Simulation summary

* ordered Si$_{0.25}$Ge$_{1.75}$Mo in Pm, ε$_{biax}$ = +1.5% in the (001) plane: PET-OMAD-S (machine-learned potential) volume 15.6 Å³/atom
* Pb$_3$CdSn$_2$Te$_6$ in Amm2, ε$_{biax}$ = -1% in the (100) plane: MACE-MPA-0 (machine-learned potential) volume 33.0 Å³/atom
* Be3ZnS2Te2 in R3m: MACE-MPA-0 (machine-learned potential) volume 20.3 Å³/atom
* beta-tellurium trioxide: DFT-PBE volume 12.2 Å³/atom [experimental value: volume 11.35 Å³/atom (diffraction)]
* gold(I) iodide (AuI) in P4$_2$/ncm: PBE+D3(BJ) volume 31.4 Å³/atom [experimental value: volume 32.48 Å³/atom (diffraction)]
* rock-salt SnSe in Fm-3m: vdW-DF-cx volume 27.5 Å³/atom [experimental value: volume 27.27 Å³/atom (diffraction)]
* Al5P2As3 in Imm2: PET-MAD-S 1.6+D3(BJ) (machine-learned potential) volume 21.6 Å³/atom
* Li$_6$FePb$_2$ in P-62m: DFT-PBEsol volume 18.6 Å³/atom